Calculated properties

## ordered Sn₀.₅Si₀.₅O₂ in Cmmm, no. 65, at 15 GPa
DD-r2SCANH results
calculated Eg (direct): 6.209 eV

## calcium indate (CaIn₂O₄) in Fd3̄m, no. 227, on the lattice of CaY2O4
DD-r2SCANH+SOC results
calculated Eg (direct): 4.069 eV
measured: unstrained CaIn2O4 (orthorhombic, Pnma): band gap 3.88 eV (powder, diffuse reflectance)

## Hf2ZrTiO8 in Cmm2, -1.2% biaxial strain in the (001) plane
HSEsol results
calculated Eg (direct): 4.410 eV
E_strained − E_unstrained: 4.274 meV/atom
mean in-plane stress σ∥ (positive = tensile): -4.910 GPa

## BaCaOSe in P63mc, on the lattice of BaCaOS
LC-ωPBE results
calculated Eg (direct): 8.913 eV

## LiHgBr3 in C2/m
sX-LDA results
calculated Eg (direct): 2.727 eV

## Cl3F in Cmc21, at 2 GPa
DSH results
calculated Eg (direct): 6.291 eV

## lanthanum gold telluride (LaAuTe₂) in Pnnm, no. 58
HSE06 results
calculated Eg (direct): 2.176 eV

## ordered ZnSn₀.₅Si₀.₅N₂ in I4̄, no. 82
HISS results
calculated Eg (direct): 3.667 eV

## hexagonal delafossite YCuO₂, +3.6% shear strain between [11-20] and [1-100]
TM results
calculated Eg (direct): 2.670 eV

## Rb2CaF4 in I4/mmm
HSE06 results
calculated Eg (direct): 7.967 eV

## ordered InP₀.₅As₀.₂₅Sb₀.₂₅ in P4̄2m, no. 111
HSE06 results
calculated Eg (direct): 0.506 eV

## Hf₃PtSe₆Te₂ in P2/m, no. 10
MN12-SX results
calculated Eg (direct): 0.451 eV

## W3MoS4O4 in Pm, -2% uniaxial strain along [100]
HISS results
calculated Eg (direct): 2.074 eV

## gallium monoxide (GaO) in Immm, no. 71
GW (G0W0@HSE06) results
calculated Eg (direct): 3.983 eV

## silver metaborate (AgBO₂) in I4̄2d, no. 122
HSE06 results
calculated Eg (direct): 3.335 eV

## beryllium zinc telluride (BeZnTe₂) in R3m, no. 160
LDA results
calculated Eg (direct): 2.067 eV

## NaMgBN₂ in I4̄m2, no. 119, -2.25% uniaxial strain along [001]
HSE06 results
calculated Eg (direct): 4.084 eV

## Rb₂NaRhI₄Br₂ in C2/m, no. 12
r2SCAN+D3(BJ) results
calculated Eg (direct): 1.605 eV

## ordered Cd₀.₅Hg₀.₅Se₀.₂₅Te₀.₇₅ in Pmm2, no. 25
HSE06 results
calculated Eg (direct): 0.577 eV

## potassium indium bromide (K₃InBr₄) in I4/mmm, no. 139
LDA results
calculated Eg (direct): 2.348 eV

## Ba2AlTaO6 in Fm-3m
HSE06 results
calculated Eg (direct): 5.233 eV

## ordered BaHf₀.₅Zr₀.₅O₃ in Fm3̄m, no. 225, at 10 GPa
DD-r2SCANH results
calculated Eg (direct): 5.809 eV

## ordered Mg₀.₅Zn₀.₅S in R3m, no. 160
CAM-B3LYP results
remark: doubtful: differences from other cells or methods may come from unequal k-meshes, smearings or other settings
calculated Eg (direct): 6.543 eV

## ordered Rb₀.₅Na₀.₅MgP in P4mm, no. 99
PBEsol+D3(BJ) results
calculated Eg (direct): 1.444 eV

## Li2YO6I in R-3, at 12 GPa
HSE12+SOC results
calculated Eg (direct): 6.192 eV

## ordered LiIn₀.₅Ga₀.₅Se₂ in I4̄, no. 82, at 1.5 GPa
B3LYP results
calculated Eg (direct): 3.089 eV

## silver thallium sulfide (AgTlS) in Pnma, no. 62
PBEsol results
calculated Eg (direct): 0.291 eV

## In2SeS in Cm, +2% uniaxial strain along [010]
LDA (VWN) results
calculated Eg (direct): 1.142 eV

## Ba2Lu2AgAuSe2Te4 in Amm2
r²SCAN results
calculated Eg (direct): 1.419 eV

## ordered Mg₀.₄Cd₀.₆Se in I4̄m2, no. 119
PBEsol results
calculated Eg (direct): 1.197 eV

## Cs2TeO4 in I4/mmm, on the lattice of Rb2TeO4
HSE06 results
remark: doubtful: two programs disagree under PBEsol
calculated Eg (direct): 3.718 eV

## 2H-indium(III) arsenide, +1% uniaxial strain along [11-20]
HISS results
calculated Eg (direct): 0.816 eV
E_strained − E_unstrained: 0.778 meV/atom
uniaxial stress (+ tensile, − compressive): 0.893 GPa
measured: InAs (wurtzite, P63mc): band gap 0.48 eV (nanostructure, 10 K, polarized photocurrent spectroscopy)